Computed values

TaNbSb2O10 (space group Pm) / vdW-DF-C09 / computed band gap 0.62 eV
Zr4Se4TeS3, freestanding sheet / PBEsol / computed band gap 0.27 eV
ZrTi3S4Se4 (space group P3m1) / PBEsol / computed band gap 0.00 eV
vanadium antimonide V3Sb7 (space group Im-3m), lattice parameters set to Mo3Sb7 values / LDA / computed band gap 0.00 eV
WSnO4 (space group Pnna), +2.4% biaxial strain in the (010) plane / HSE06@PBE / computed band gap 2.63 eV; vs expt.: unstrained WSnO4 (α (orthorhombic), Pnna): band gap = 1.7 eV (indirect, approximate)
titanium cadmium silicide Ti2CdSi (space group Pmmm), sheared by +1.8% between the [010] and [100] axes / PBEsol / computed band gap 0.00 eV
GeSi2N4 (space group Pm), uniaxial strain ε = +0.8% along [001] / HSE06@PBE / computed band gap 5.21 eV
Ta2Nb3TiC6 (space group Pm), -3.6% uniaxial strain along [010] / r2SCAN+rVV10 / computed band gap 0.00 eV
GeBi2S2Te2 (space group Cm) / HSE06 / computed band gap 0.49 eV
niobium rhenium telluride NbReTe4 (space group P-6m2) / PBE / computed band gap 0.00 eV
TiNbSi2 (space group Fm-3m) / optB88-vdW / computed band gap 0.00 eV
CuPt-ordered InGaAs2 (space group R3m) / r²SCAN (remark: doubtful: the gap is so narrow that the bands may be crossed or inverted) / computed band gap 0.12 eV; vs expt.: Ga0.5In0.5As (alloy, F-43m): band gap = 0.81 eV
silver aluminum telluride AgAlTe2 (space group P-3m1), biaxial ε∥ = +3%, (0001) plane / rSCAN / computed band gap 0.00 eV; vs expt.: unstrained AgAlTe2 (chalcopyrite, I-42d): band gap = 2.2 eV
Bi3Te2Se (space group P3m1) / LDA / computed band gap 0.17 eV
Mo4Te3S5 (space group Cm), biaxial ε∥ = -1%, (100) plane / LDA / computed band gap 0.46 eV
YLuSe2F2 (space group R-3m), biaxial ε∥ = -1.6%, (0001) plane / HSE06@PBE / computed band gap 2.59 eV
cubic perovskite NaMgF3 / HSE06@PBE / computed band gap 8.31 eV
gallium selenide GaSe (space group P-6m2) / PBE+D3(BJ) / computed band gap 0.79 eV; vs expt.: band gap = 2.0 eV (300 K)
tantalum tungsten nitride TaWN2 (space group Pmm2), +1% (010) biaxial strain, out-of-plane dimension fixed / PBEsol / computed band gap 0.00 eV
potassium niobium oxide KNbO3 (space group Pm-3m), biaxial ε∥ = +2.25%, (001) plane / GW (G0W0 from PBEsol) / computed band gap 2.41 eV
Zn2SbBr (space group P3m1), +3% uniaxial strain along [1-100] / vdW-DF-cx / computed band gap 0.00 eV
Al3PAs2 (space group Cmc21), uniaxial strain ε = +1.5% along [010] / rSCAN / computed band gap 2.01 eV
indium niobium carbide InNbC2 (space group P63mc) / PBEsol / computed band gap 0.38 eV
CsCrP2Se7 (space group C2) / HSEsol / computed band gap 2.06 eV